Relaxed structures from a DFT study of Cr on As's site in As2Te3 (C2/m)

They can include metastable forms and reference structures, such as a clean host or a free molecule. Learned potentials proposed many of the starting structures, and made any amorphous part.

A periodic cell (As19CrTe30, charge -3, atomic moments summing to 2.1 μB), relaxed in r2SCAN+rVV10:
50
Lattice="-0.8559 0 9.9521 7.3066 -10.0542 0.0239 7.3066 10.0542 0.0239" pbc="T T T"
Te 5.493 -1.929 0.277
Te 5.492 1.931 0.276
Te 5.322 -6.108 0.405
Te 5.322 6.107 0.403
Te 12.508 0.001 0.514
As 10.075 -4.057 1.386
As 2.998 -1.961 1.366
As 2.997 1.957 1.363
As 10.072 4.058 1.383
As 9.927 0.001 1.555
Te 7.519 -8.088 2.709
Te 7.365 -4.218 2.665
Te 7.364 4.214 2.662
Te 7.519 8.089 2.703
Te 7.306 -0.005 2.912
Te 3.679 -4.05 3.302
Te 3.685 4.049 3.305
Te 10.723 -2.049 3.417
Te 3.686 -0.004 3.442
Te 10.719 2.051 3.417
As 8.516 -6.133 4.201
As 8.218 -2.217 4.172
As 1.188 -0.001 4.182
As 8.214 2.22 4.173
As 8.51 6.133 4.196
As 5.502 -2.34 5.796
As 12.552 -0.002 5.813
As 5.498 2.333 5.792
As 5.389 -6.175 5.895
As 5.378 6.171 5.884
Te 10.165 -4.025 6.623
Te 3.02 -1.977 6.641
Te 10.065 0.001 6.589
Te 3.016 1.975 6.637
Te 10.174 4.028 6.622
Te 6.224 -0.001 6.985
Te 6.285 -8.184 7.348
Te 6.281 8.17 7.342
Te 6.393 -4.211 7.373
Te 6.39 4.213 7.36
Cr 3.862 0.001 8.392
As 3.641 -4.082 8.586
As 3.64 4.082 8.584
As 10.763 -1.933 8.67
As 10.762 1.934 8.669
Te 1.377 -0.002 9.513
Te 8.399 -6.136 9.586
Te 8.234 -2.015 9.616
Te 8.233 2.014 9.612
Te 8.399 6.133 9.582

A periodic cell (As19CrTe30, charge -2, atomic moments summing to 1.5 μB), relaxed in r2SCAN+rVV10 with forces of up to 0.11 eV/Å left:
50
Lattice="-0.8559 0 9.9521 7.3066 -10.0542 0.0239 7.3066 10.0542 0.0239" pbc="T T T"
Te 5.454 1.816 0.149
Te 5.474 -2.023 0.266
Te 5.385 6.021 0.337
Te 5.413 -6.052 0.376
Te 12.628 -0.058 0.423
As 2.986 1.878 1.305
As 10.193 -4.107 1.429
As 2.988 -2.042 1.362
As 10.071 -0.014 1.383
As 10.191 4.056 1.513
Te 7.564 -8.088 2.747
Te 7.443 -4.138 2.739
Te 7.39 -0.045 2.748
Te 7.461 4.062 2.698
Te 7.527 8.018 2.808
Te 3.765 3.997 3.342
Te 3.76 -4.018 3.412
Te 10.853 -2.027 3.405
Te 3.775 -0.042 3.369
Te 10.911 1.987 3.465
As 8.579 -6.12 4.233
As 8.384 -2.08 4.224
As 1.293 -0.043 4.21
As 8.392 2.021 4.158
As 8.611 6.108 4.316
As 5.013 6.085 5.625
As 5.332 -6.027 5.795
As 12.567 0.017 5.785
As 5.56 2.096 5.79
As 4.812 -1.546 6.169
Te 10.092 0.013 6.604
Te 3.032 1.826 6.593
Te 10.155 3.968 6.64
Te 9.915 -4.055 6.678
Te 2.295 -2.118 6.737
Te 6.138 -3.844 7.133
Te 6.276 4.234 7.136
Te 6.101 7.982 7.204
Te 6.3 -8.099 7.26
Te 6.584 0.272 7.396
Cr 3.885 -0.204 8.263
As 3.617 3.992 8.543
As 3.616 -4.159 8.569
As 10.81 -1.99 8.564
As 10.886 1.984 8.631
Te 1.44 -0.075 9.472
Te 8.405 -6.112 9.604
Te 8.284 -2.036 9.656
Te 8.355 2.097 9.658
Te 8.37 5.982 9.688

A periodic cell (As19CrTe30, charge -2, atomic moments summing to 2.6 μB), relaxed in r2SCAN+rVV10:
50
Lattice="-0.8559 0 9.9521 7.3066 -10.0542 0.0239 7.3066 10.0542 0.0239" pbc="T T T"
Te 5.444 1.912 0.238
Te 5.437 -1.935 0.26
Te 5.362 -6.074 0.399
Te 5.361 6.047 0.387
Te 12.612 -0.008 0.495
As 10.12 -4.062 1.407
As 2.961 -2.012 1.379
As 2.958 1.958 1.377
As 10.116 4.024 1.403
As 10.058 -0.003 1.456
Te 7.376 -4.134 2.701
Te 7.319 -0.012 2.714
Te 7.378 4.096 2.689
Te 7.528 -8.065 2.767
Te 7.512 8.032 2.768
Te 3.691 -4.071 3.336
Te 3.703 4.061 3.341
Te 10.782 -2.013 3.431
Te 3.678 -0.013 3.39
Te 10.801 2.007 3.438
As 8.294 2.053 4.14
As 8.536 -6.092 4.241
As 8.278 -2.067 4.151
As 1.202 -0.021 4.213
As 8.53 6.064 4.24
As 5.352 -2.222 5.729
As 5.349 2.206 5.727
As 5.362 6.132 5.832
As 5.42 -6.172 5.868
As 12.671 -0.01 5.864
Te 10.171 -3.997 6.628
Te 2.865 -1.999 6.64
Te 10.182 -0.007 6.621
Te 2.863 1.969 6.622
Te 10.21 3.977 6.613
Te 6.141 -0.018 7.054
Te 6.357 -4.083 7.263
Te 6.338 4.097 7.263
Te 6.321 8.073 7.339
Te 6.344 -8.126 7.372
Cr 3.716 -0.011 8.39
As 3.637 -4.119 8.577
As 10.85 -1.974 8.646
As 10.855 1.95 8.639
As 3.618 4.068 8.575
Te 8.381 -6.07 9.612
Te 8.314 -2.003 9.608
Te 1.271 -0.022 9.572
Te 8.312 1.997 9.589
Te 8.394 6.037 9.605

A periodic cell (As19CrTe30, atomic moments summing to 2.6 μB), relaxed in r2SCAN+rVV10 with forces of up to 0.19 eV/Å left:
50
Lattice="-0.8559 0 9.9521 7.3066 -10.0542 0.0239 7.3066 10.0542 0.0239" pbc="T T T"
Te 5.415 -1.92 0.284
Te 5.418 1.952 0.28
Te 5.391 -6.046 0.384
Te 12.68 0.013 0.436
Te 5.389 6.071 0.378
As 10.156 -3.974 1.399
As 2.925 -1.981 1.436
As 2.934 2.005 1.444
As 10.163 4.005 1.412
As 10.175 0.016 1.457
Te 7.412 -4.063 2.698
Te 7.373 0.018 2.662
Te 7.414 4.089 2.703
Te 7.518 -8.022 2.805
Te 7.516 8.048 2.802
Te 3.7 -4.034 3.435
Te 3.692 0.009 3.441
Te 3.702 4.056 3.438
Te 10.84 -2 3.464
Te 10.845 2.022 3.463
As 8.329 -2.013 4.157
As 1.203 0.011 4.249
As 8.335 2.038 4.159
As 8.528 -6.042 4.297
As 8.528 6.067 4.295
As 5.2 -2.089 5.636
As 5.187 2.118 5.622
As 5.274 -6.033 5.783
As 12.588 0.014 5.795
As 5.273 6.063 5.781
Te 10.107 -3.989 6.649
Te 10.125 0.013 6.634
Te 2.802 -1.934 6.687
Te 2.791 1.96 6.684
Te 10.111 4.018 6.654
Te 6.291 -3.996 7.213
Te 6.037 0.015 7.157
Te 6.285 4.018 7.204
Te 6.283 -8.045 7.272
Te 6.284 8.072 7.272
Cr 3.639 0.016 8.464
As 3.616 -4.059 8.589
As 10.892 -1.973 8.585
As 10.89 2 8.585
As 3.609 4.086 8.583
Te 8.366 -1.982 9.624
Te 8.367 2.011 9.625
Te 8.394 6.055 9.65
Te 8.391 -6.036 9.651
Te 1.22 0.013 9.66

A periodic cell (As39CrTe60, atomic moments summing to 2.6 μB), relaxed in r2SCAN+rVV10:
100
Lattice="-14.6132 0 -0.0479 -6.4507 10.0542 -9.9761 -6.4507 -10.0542 -9.9761" pbc="T T T"
Te -14.853 0.001 -19.657
As -17.379 0.002 -18.593
Te -12.681 -2.006 -17.1
Te -20.006 0.001 -17.123
Te -12.684 2.007 -17.105
Te -23.766 0.002 -16.663
Te -16.47 -2.012 -16.642
Te -16.469 2.012 -16.64
As -11.625 -4.043 -15.608
As -18.918 -2.023 -15.632
As -11.591 0.003 -15.582
As -18.915 2.026 -15.632
As -11.636 4.05 -15.62
As -22.445 -2.064 -14.514
As -22.443 2.063 -14.511
As -15.142 -4.03 -14.422
As -15.141 -0.004 -14.399
As -15.149 4.025 -14.426
Te -10.274 -6.025 -13.362
Te -17.578 -4.016 -13.383
Te -17.582 -0.005 -13.367
Te -17.582 4.014 -13.382
Te -10.275 6.024 -13.361
Te -10.205 -1.944 -13.306
Te -10.202 1.942 -13.306
Te -21.347 -4.031 -12.956
Te -21.351 4.034 -12.952
Te -14.053 -6.03 -12.905
Te -14.055 -2.008 -12.891
Te -21.502 0.003 -12.898
Te -14.058 2.002 -12.894
Te -14.054 6.025 -12.91
As -16.643 -2.01 -11.451
Cr -9.325 -0.003 -11.545
As -16.642 2.005 -11.453
As -9.366 -8.036 -11.424
As -16.662 -6.031 -11.448
As -9.324 -4.018 -11.409
As -9.331 4.022 -11.409
As -16.659 6.025 -11.446
As -9.368 8.027 -11.423
Te -19.197 -6.026 -10.365
Te -11.87 -4.004 -10.353
Te -19.196 -2.002 -10.356
Te -11.798 0.001 -10.367
Te -19.192 2.005 -10.352
Te -11.876 4.003 -10.353
Te -19.193 6.023 -10.36
Te -11.896 -8.03 -10.34
Te -11.897 8.028 -10.338
Te -8.416 -1.926 -9.779
Te -8.415 1.929 -9.78
Te -15.693 -8.042 -9.706
Te -8.377 -6.027 -9.684
Te -15.684 -4.019 -9.709
Te -15.676 0.001 -9.702
Te -15.68 4.02 -9.711
Te -8.381 6.029 -9.681
Te -15.693 8.041 -9.707
As -18.228 -8.04 -8.632
As -10.912 -6.016 -8.603
As -18.224 -3.988 -8.649
As -10.909 -1.983 -8.632
As -18.195 -0.001 -8.615
As -10.909 1.99 -8.63
As -18.22 3.988 -8.649
As -10.916 6.021 -8.597
As -18.226 8.041 -8.626
Te -13.532 -6.017 -7.166
Te -6.234 -4.004 -7.151
Te -13.534 -2.009 -7.156
Te -13.534 2.009 -7.153
Te -13.534 6.018 -7.165
Te -6.231 0.001 -7.127
Te -6.228 4.01 -7.142
Te -9.99 -4.02 -6.653
Te -17.311 -2.01 -6.682
Te -9.994 0.001 -6.663
Te -17.306 2.01 -6.678
Te -9.994 4.022 -6.653
Te -17.332 -6.034 -6.647
Te -17.318 6.04 -6.64
As -12.444 -0.001 -5.651
As -12.443 -4.007 -5.647
As -5.149 -2.005 -5.619
As -5.138 2.006 -5.609
As -12.444 4.008 -5.642
As -15.992 -4.007 -4.457
As -15.991 4.005 -4.46
As -8.69 -2.015 -4.439
As -15.985 -0.004 -4.446
As -8.687 2.006 -4.435
Te -11.132 -2.014 -3.41
Te -3.822 -0.003 -3.386
Te -11.13 2.009 -3.409
Te -14.909 -2.009 -2.933
Te -7.604 -0.005 -2.918
Te -14.91 2.003 -2.936
As -10.206 -0.005 -1.466
Te -12.746 -0.007 -0.375

A periodic cell (As19CrTe30, net moment 3 μB), relaxed in HSE06:
50
Lattice="-0.8559 0 9.9521 7.3066 -10.0542 0.0239 7.3066 10.0542 0.0239" pbc="T T T"
Te 5.394 -1.934 0.263
Te 5.396 1.963 0.263
Te 5.378 -6.036 0.365
Te 12.675 0.014 0.442
Te 5.377 6.063 0.359
As 10.18 -3.962 1.406
As 2.936 -1.986 1.422
As 2.943 2.012 1.428
As 10.183 3.996 1.413
As 10.195 0.016 1.453
Te 7.395 0.014 2.633
Te 7.445 -4.06 2.702
Te 7.443 4.083 2.702
Te 7.559 -8.024 2.827
Te 7.556 8.05 2.825
Te 3.717 -4.047 3.434
Te 3.717 0.01 3.414
Te 3.722 4.067 3.439
Te 10.846 -1.985 3.455
Te 10.847 2.01 3.451
As 8.348 -1.998 4.133
As 8.349 2.023 4.134
As 8.564 -6.032 4.287
As 1.256 0.012 4.254
As 8.561 6.055 4.283
As 5.124 -2.084 5.623
As 5.111 2.113 5.61
As 5.252 -6.036 5.785
As 12.609 0.014 5.834
As 5.248 6.066 5.78
Te 10.111 -3.973 6.678
Te 2.739 -1.951 6.685
Te 10.16 0.013 6.662
Te 2.732 1.976 6.684
Te 10.114 4 6.677
Te 5.965 0.015 7.124
Te 6.243 -3.987 7.18
Te 6.236 4.012 7.167
Te 6.267 -8.029 7.29
Te 6.266 8.056 7.288
Cr 3.603 0.014 8.456
As 3.602 -4.06 8.6
As 10.9 -1.968 8.599
As 10.897 1.998 8.598
As 3.599 4.088 8.597
Te 8.405 -1.992 9.644
Te 8.404 2.016 9.644
Te 8.415 -6.028 9.674
Te 1.205 0.013 9.705
Te 8.415 6.051 9.671

A periodic cell (As19CrTe30, charge +3), relaxed in HSE06:
50
Lattice="-0.8559 0 9.9521 7.3066 -10.0542 0.0239 7.3066 10.0542 0.0239" pbc="T T T"
Te 5.427 -1.891 0.225
Te 5.463 1.96 0.222
Te 5.353 -6.081 0.344
Te 5.396 6.145 0.336
Te 12.649 0.011 0.407
As 10.188 -3.913 1.389
As 10.121 -0.028 1.414
As 10.124 3.889 1.366
As 3.016 -2.131 1.489
As 3.083 2.141 1.468
Te 7.303 -0.015 2.538
Te 7.382 4.051 2.624
Te 7.403 -4.082 2.672
Te 7.573 -8.066 2.833
Te 7.619 8.055 2.809
Te 3.64 -4.067 3.399
Te 10.741 2.02 3.422
Te 10.741 -1.996 3.49
Te 3.775 -0.027 3.491
Te 3.667 3.994 3.453
As 8.207 -2.005 4.111
As 8.214 2.003 4.081
As 8.465 -6.052 4.289
As 1.303 0.004 4.309
As 8.465 6.005 4.264
As 5.199 -2.072 5.636
As 5.156 2.031 5.644
As 5.331 -6.046 5.78
As 12.714 0.032 5.791
As 5.331 6.064 5.772
Te 10.225 0.056 6.539
Te 10.169 -4.004 6.634
Te 10.152 4.064 6.673
Te 2.846 -1.864 6.797
Te 2.812 1.886 6.817
Te 6.268 -4.019 7.194
Te 5.941 -0.02 7.236
Te 6.26 4.016 7.175
Te 6.298 -8.033 7.322
Te 6.298 8.089 7.31
As 10.937 -1.929 8.547
As 3.641 4.154 8.548
As 3.563 -4.145 8.566
Cr 3.615 -0.036 8.582
As 10.928 1.925 8.577
Te 8.404 -2.042 9.617
Te 8.392 1.951 9.592
Te 8.469 -6.062 9.721
Te 1.384 -0.02 9.69
Te 8.41 6.062 9.69

A periodic cell (As19CrTe30, charge +3, net moment 2 μB), relaxed in HSE06:
50
Lattice="-0.8559 0 9.9521 7.3066 -10.0542 0.0239 7.3066 10.0542 0.0239" pbc="T T T"
Te 5.446 -1.976 0.283
Te 5.459 1.983 0.274
Te 5.397 6.125 0.341
Te 5.367 -6.114 0.358
Te 12.659 0 0.424
As 10.18 -3.941 1.379
As 10.123 -0.011 1.394
As 10.145 3.934 1.36
As 2.998 -2.068 1.456
As 3.016 2.069 1.464
Te 7.303 -0.01 2.544
Te 7.391 4.062 2.637
Te 7.419 -4.08 2.655
Te 7.587 -8.06 2.831
Te 7.567 8.055 2.828
Te 3.649 -4.069 3.386
Te 10.73 2.011 3.43
Te 3.675 4.049 3.437
Te 10.732 -1.978 3.48
Te 3.751 -0.022 3.471
As 8.201 -2.001 4.104
As 8.205 1.998 4.084
As 8.496 -6.032 4.283
As 1.272 -0.01 4.291
As 8.479 6.014 4.261
As 5.155 2.057 5.65
As 5.162 -2.062 5.661
As 5.338 -6.06 5.805
As 12.747 0.016 5.808
As 5.347 6.069 5.791
Te 10.247 0.021 6.523
Te 10.186 -3.986 6.648
Te 2.77 -1.987 6.748
Te 10.178 4.002 6.668
Te 2.772 1.971 6.75
Te 6.25 -4.015 7.225
Te 6.026 -0.008 7.171
Te 6.26 4.013 7.2
Te 6.303 -8.057 7.346
Te 6.31 8.075 7.331
Cr 3.643 -0.002 8.5
As 3.633 -4.101 8.573
As 10.939 -1.953 8.562
As 10.926 1.949 8.579
As 3.662 4.111 8.565
Te 8.405 -2.022 9.608
Te 8.39 1.977 9.591
Te 8.469 -6.06 9.71
Te 8.439 6.072 9.676
Te 1.252 0.015 9.752

A periodic cell (As19CrTe30, charge +1), relaxed in HSE06 with forces of up to 0.12 eV/Å left:
50
Lattice="-0.8559 0 9.9521 7.3066 -10.0542 0.0239 7.3066 10.0542 0.0239" pbc="T T T"
Te 5.37 -1.893 0.199
Te 5.396 1.921 0.202
Te 5.368 -6.055 0.363
Te 12.653 0.02 0.42
Te 5.361 6.077 0.356
As 10.143 -3.924 1.388
As 2.96 -2.038 1.426
As 10.166 3.969 1.406
As 10.167 0.023 1.454
As 3.01 2.043 1.48
Te 7.365 0.01 2.608
Te 7.42 -4.055 2.681
Te 7.422 4.083 2.696
Te 7.589 -8.038 2.82
Te 7.573 8.065 2.825
Te 3.711 -4.016 3.404
Te 10.821 -1.992 3.45
Te 3.75 0.007 3.423
Te 10.814 2.011 3.439
Te 3.7 4.052 3.444
As 8.31 -2.003 4.123
As 8.307 2.02 4.127
As 8.523 -6.029 4.28
As 1.294 0.015 4.277
As 8.547 6.058 4.276
As 5.115 2.09 5.616
As 5.197 -2.107 5.687
As 5.286 -6.036 5.796
As 12.617 0.015 5.815
As 5.266 6.072 5.765
Te 10.158 0.016 6.633
Te 10.126 4.026 6.646
Te 10.114 -3.991 6.66
Te 2.809 -1.883 6.763
Te 2.758 1.893 6.762
Te 6.246 4.015 7.136
Te 6.264 -4.015 7.235
Te 5.921 0.019 7.216
Te 6.265 -8.044 7.303
Te 6.268 8.062 7.286
Cr 3.593 0.046 8.49
As 3.581 -4.1 8.593
As 10.892 -1.934 8.584
As 10.89 1.969 8.588
As 3.572 4.147 8.594
Te 8.386 -1.99 9.627
Te 8.39 2.02 9.639
Te 8.415 -6.041 9.701
Te 1.318 0.025 9.659
Te 8.411 6.058 9.677

A periodic cell (As19CrTe30, charge +1, net moment 2 μB), relaxed in HSE06:
50
Lattice="-0.8559 0 9.9521 7.3066 -10.0542 0.0239 7.3066 10.0542 0.0239" pbc="T T T"
Te 5.403 -1.942 0.257
Te 5.409 1.967 0.257
Te 5.374 -6.037 0.366
Te 5.374 6.069 0.357
Te 12.675 0.018 0.455
As 10.159 -3.939 1.389
As 2.936 -2 1.421
As 10.167 0.022 1.438
As 10.17 3.99 1.415
As 2.962 2.006 1.451
Te 7.36 0.013 2.59
Te 7.443 -4.055 2.693
Te 7.435 4.074 2.691
Te 7.58 -8.029 2.839
Te 7.57 8.05 2.833
Te 3.703 -4.055 3.42
Te 3.726 0.003 3.404
Te 3.721 4.068 3.449
Te 10.807 -1.967 3.463
Te 10.806 1.994 3.452
As 8.298 -1.983 4.122
As 8.296 2.006 4.122
As 8.56 -6.025 4.294
As 1.265 0.008 4.278
As 8.551 6.042 4.282
As 5.147 -2.08 5.647
As 5.098 2.116 5.594
As 5.29 -6.048 5.798
As 12.661 0.018 5.837
As 5.259 6.078 5.774
Te 10.19 0.019 6.632
Te 10.124 -3.96 6.683
Te 2.742 -1.96 6.684
Te 2.718 1.981 6.685
Te 10.145 3.989 6.675
Te 5.974 0.021 7.124
Te 6.242 -3.998 7.206
Te 6.224 4.02 7.151
Te 6.288 -8.035 7.319
Te 6.282 8.059 7.301
Cr 3.606 0.015 8.453
As 3.601 -4.073 8.597
As 10.917 -1.955 8.599
As 10.912 1.99 8.608
As 3.597 4.106 8.595
Te 8.4 -1.993 9.629
Te 8.401 2.014 9.632
Te 8.42 -6.026 9.692
Te 1.202 0.018 9.71
Te 8.415 6.046 9.677

A periodic cell (As19CrTe30, charge -1), relaxed in HSE06 with forces of up to 0.11 eV/Å left:
50
Lattice="-0.8559 0 9.9521 7.3066 -10.0542 0.0239 7.3066 10.0542 0.0239" pbc="T T T"
Te 5.435 1.762 0.067
Te 5.452 -2.01 0.199
Te 5.398 5.993 0.29
Te 5.377 -6.076 0.382
Te 12.619 -0.027 0.366
As 3.039 1.846 1.281
As 10.255 -4.138 1.425
As 3.005 -2.018 1.357
As 10.125 -0.039 1.401
As 10.19 4.036 1.531
Te 7.509 -4.123 2.728
Te 7.455 -0.049 2.735
Te 7.506 4.054 2.727
Te 7.598 -8.103 2.754
Te 7.565 8.07 2.796
Te 3.78 4 3.34
Te 3.719 -4.026 3.405
Te 10.926 -2.03 3.398
Te 3.792 -0.051 3.369
Te 10.928 1.986 3.466
As 8.619 -6.12 4.211
As 8.47 -2.093 4.194
As 1.33 -0.024 4.213
As 8.432 1.998 4.179
As 8.583 6.095 4.272
As 5.009 6.114 5.631
As 12.449 0.07 5.742
As 5.522 2.163 5.727
As 5.179 -5.963 5.786
As 4.828 -1.66 6.275
Te 3.071 1.782 6.598
Te 9.923 -4.041 6.675
Te 10.027 0.016 6.652
Te 10.044 4.005 6.68
Te 2.341 -2.072 6.85
Te 6.251 4.26 7.13
Te 6.092 8.067 7.132
Te 6.183 -8.024 7.227
Te 6.115 -3.913 7.272
Te 6.465 0.339 7.379
Cr 3.887 -0.268 8.189
As 3.623 3.955 8.515
As 10.812 -1.991 8.563
As 10.806 1.978 8.608
As 3.577 -4.172 8.661
Te 1.503 -0.073 9.452
Te 8.459 -6.123 9.632
Te 8.346 -2.036 9.677
Te 8.337 2.047 9.717
Te 8.375 5.978 9.757

A periodic cell (As19CrTe30, charge -1, net moment 2 μB), relaxed in HSE06:
50
Lattice="-0.8559 0 9.9521 7.3066 -10.0542 0.0239 7.3066 10.0542 0.0239" pbc="T T T"
Te 5.424 -1.963 0.236
Te 5.433 1.931 0.228
Te 5.36 -6.066 0.358
Te 12.613 -0.008 0.444
Te 5.366 6.046 0.366
As 10.175 -4.062 1.43
As 2.975 -1.988 1.395
As 10.11 -0.026 1.448
As 2.973 1.96 1.372
As 10.164 4.019 1.415
Te 7.446 -4.122 2.699
Te 7.385 -0.011 2.68
Te 7.447 4.081 2.699
Te 7.59 -8.069 2.806
Te 7.591 8.039 2.803
Te 3.729 -4.073 3.365
Te 10.829 -2.022 3.429
Te 3.755 -0.012 3.379
Te 10.838 1.993 3.429
Te 3.733 4.052 3.361
As 8.342 -2.055 4.131
As 8.357 2.026 4.137
As 1.306 -0.019 4.236
As 8.58 6.041 4.247
As 8.588 -6.078 4.253
As 5.251 -2.188 5.689
As 5.283 2.151 5.707
As 5.244 -6.119 5.802
As 12.583 -0.008 5.842
As 5.307 6.12 5.83
Te 10.138 -3.997 6.648
Te 10.123 -0.011 6.643
Te 2.845 1.969 6.64
Te 2.822 -1.983 6.653
Te 10.094 3.982 6.66
Te 6.08 -0.036 7.079
Te 6.263 -4.096 7.209
Te 6.292 4.07 7.229
Te 6.249 -8.079 7.286
Te 6.266 8.089 7.318
Cr 3.692 -0.011 8.407
As 3.597 -4.096 8.585
As 10.835 -1.984 8.619
As 10.842 1.952 8.623
As 3.625 4.078 8.584
Te 8.424 -6.065 9.637
Te 8.351 -2.022 9.647
Te 1.26 -0.015 9.626
Te 8.406 6.043 9.649
Te 8.353 1.994 9.65

A periodic cell (As19CrTe30, charge -3), relaxed in HSE06:
50
Lattice="-0.8559 0 9.9521 7.3066 -10.0542 0.0239 7.3066 10.0542 0.0239" pbc="T T T"
Te 5.45 -1.979 0.109
Te 5.449 1.763 0.061
Te 5.352 6.04 0.306
Te 5.367 -6.077 0.383
Te 12.575 -0.066 0.371
As 3.027 -2.038 1.283
As 3.075 1.775 1.315
As 10.205 -4.15 1.38
As 10.091 -0.026 1.421
As 10.194 4.092 1.532
Te 7.657 -8.106 2.811
Te 7.508 -4.141 2.804
Te 7.45 -0.024 2.81
Te 7.523 4.098 2.767
Te 7.595 8.048 2.897
Te 3.82 4.015 3.336
Te 3.793 -4.034 3.413
Te 10.911 -2.026 3.391
Te 3.848 -0.051 3.38
Te 10.94 1.983 3.449
As 8.662 -6.134 4.249
As 8.481 -2.101 4.248
As 8.445 2.033 4.194
As 1.407 -0.066 4.295
As 8.681 6.129 4.353
As 5.469 2.289 5.612
As 4.907 6.131 5.599
As 12.369 0.016 5.741
As 5.273 -6.087 5.807
As 4.807 -1.422 6.347
Te 3.054 1.823 6.612
Te 9.825 -4.066 6.675
Te 9.94 0.007 6.652
Te 10.084 3.979 6.651
Te 2.253 -2.062 6.779
Te 6.221 4.317 7.058
Te 6.177 -8.168 7.236
Te 6.214 -4.146 7.243
Te 5.999 8.032 7.152
Te 6.416 0.521 7.315
Cr 3.926 -0.235 8.1
As 3.598 3.892 8.52
As 3.718 -4.171 8.576
As 10.749 -2.024 8.567
As 10.787 1.999 8.63
Te 1.52 -0.095 9.42
Te 8.454 -6.184 9.634
Te 8.275 -2.034 9.702
Te 8.344 2.08 9.736
Te 8.446 5.997 9.691

A periodic cell (As19CrTe30, charge -3, net moment 2 μB), relaxed in HSE06:
50
Lattice="-0.8559 0 9.9521 7.3066 -10.0542 0.0239 7.3066 10.0542 0.0239" pbc="T T T"
Te 5.523 -2.042 0.345
Te 5.402 1.935 0.272
Te 5.451 -6.052 0.383
Te 12.599 -0.073 0.43
Te 5.346 6.013 0.376
As 2.931 1.788 1.203
As 3.001 -2.05 1.31
As 10.177 -4.133 1.443
As 10.066 -0.043 1.357
As 10.16 4.028 1.622
Te 7.429 -8.091 2.641
Te 7.37 -4.136 2.636
Te 7.511 3.982 2.607
Te 7.346 -0.053 2.677
Te 7.513 8.08 2.784
Te 3.689 0.029 3.306
Te 3.602 3.981 3.279
Te 3.728 -3.961 3.434
Te 10.766 -2.053 3.397
Te 10.862 1.98 3.519
As 8.422 -6.135 4.113
As 8.292 -2.08 4.132
As 1.224 0.02 4.145
As 8.329 2.012 4.105
As 8.644 6.308 4.432
As 5.356 -5.995 5.846
As 5.675 2.109 5.81
As 5.142 6.06 5.758
As 12.722 -0.041 5.919
As 4.585 -1.573 6.25
Te 2.049 -2.209 6.484
Te 10.23 0.006 6.591
Te 3.179 1.783 6.59
Te 10.015 -4.044 6.669
Te 10.21 3.99 6.698
Te 6.069 -3.696 7.089
Te 6.352 4.214 7.234
Te 6.372 -8.056 7.276
Te 6.713 0.278 7.345
Te 6.099 7.926 7.406
Cr 4.177 -0.103 8.362
As 10.745 -2.039 8.555
As 10.921 1.974 8.648
As 3.608 3.953 8.586
As 3.676 -4.224 8.652
Te 1.541 -0.183 9.293
Te 8.404 -6.085 9.545
Te 8.234 -1.996 9.624
Te 8.451 2.108 9.697
Te 8.425 5.941 9.737

A periodic cell (As19CrTe30, charge -2, net moment 1 μB), relaxed in HSE06:
50
Lattice="-0.8559 0 9.9521 7.3066 -10.0542 0.0239 7.3066 10.0542 0.0239" pbc="T T T"
Te 5.466 -1.967 0.246
Te 5.448 1.959 0.269
Te 5.362 -6.102 0.381
Te 5.311 6.075 0.409
Te 12.557 -0.015 0.49
As 10.097 -4.002 1.429
As 2.997 -1.967 1.371
As 2.988 1.97 1.405
As 10.163 4.044 1.406
As 10.027 0.028 1.462
Te 7.361 -4.189 2.642
Te 7.269 0.012 2.623
Te 7.39 4.156 2.613
Te 7.521 -8.095 2.742
Te 7.553 8.036 2.728
Te 3.695 -4.106 3.35
Te 3.637 4.07 3.344
Te 10.652 -2.029 3.446
Te 3.681 -0.02 3.402
Te 10.691 1.989 3.435
As 8.14 -2.069 4.057
As 8.177 2.084 4.059
As 8.47 -6.09 4.188
As 1.201 -0.028 4.17
As 8.52 6.041 4.178
As 5.396 -2.285 5.748
As 5.36 2.246 5.764
As 5.433 -6.19 5.876
As 12.707 -0.044 5.91
As 5.4 6.121 5.9
Te 10.207 -4.006 6.635
Te 10.22 -0.025 6.598
Te 10.247 3.96 6.627
Te 2.959 -1.998 6.663
Te 2.917 1.966 6.663
Te 6.151 0.042 7.064
Te 6.378 -4.152 7.293
Te 6.365 4.117 7.332
Te 6.358 -8.142 7.406
Te 6.342 8.07 7.424
Cr 3.766 0 8.418
As 3.654 -4.1 8.57
As 10.847 1.949 8.621
As 3.584 4.096 8.596
As 10.824 -1.973 8.65
Te 8.4 -6.094 9.627
Te 8.322 -2.025 9.592
Te 1.316 -0.023 9.603
Te 8.348 1.999 9.587
Te 8.457 6.056 9.598

A periodic cell (As19CrTe30, charge -2, net moment 3 μB), relaxed in HSE06:
50
Lattice="-0.8559 0 9.9521 7.3066 -10.0542 0.0239 7.3066 10.0542 0.0239" pbc="T T T"
Te 5.45 -1.951 0.251
Te 5.434 1.94 0.269
Te 5.344 -6.097 0.4
Te 5.302 6.068 0.421
Te 12.55 -0.017 0.517
As 10.094 -4.028 1.414
As 2.994 -1.971 1.364
As 10.03 0.016 1.441
As 2.981 1.965 1.385
As 10.145 4.046 1.404
Te 7.331 -4.13 2.643
Te 7.254 0.002 2.622
Te 7.36 4.114 2.634
Te 7.514 -8.076 2.731
Te 7.536 8.035 2.718
Te 3.668 -4.111 3.327
Te 3.635 4.073 3.326
Te 10.682 -2.022 3.439
Te 3.673 -0.017 3.407
Te 10.707 1.978 3.43
As 8.188 -2.046 4.078
As 8.215 2.049 4.078
As 8.484 -6.086 4.188
As 1.204 -0.019 4.167
As 8.514 6.058 4.181
As 5.411 -2.268 5.773
As 5.378 2.244 5.778
As 5.449 -6.197 5.898
As 12.723 -0.043 5.915
As 5.426 6.13 5.91
Te 10.233 -4.003 6.64
Te 2.953 -2.015 6.648
Te 10.232 -0.024 6.607
Te 2.918 1.979 6.646
Te 10.259 3.959 6.637
Te 6.164 0.017 7.015
Te 6.374 -4.136 7.3
Te 6.358 4.111 7.33
Te 6.347 -8.143 7.404
Te 6.343 8.078 7.421
Cr 3.77 -0.005 8.397
As 3.642 -4.105 8.576
As 10.841 1.948 8.635
As 3.599 4.1 8.595
As 10.828 -1.972 8.657
Te 8.399 -6.08 9.623
Te 8.315 -2.009 9.588
Te 1.313 -0.021 9.589
Te 8.332 1.984 9.58
Te 8.437 6.044 9.609
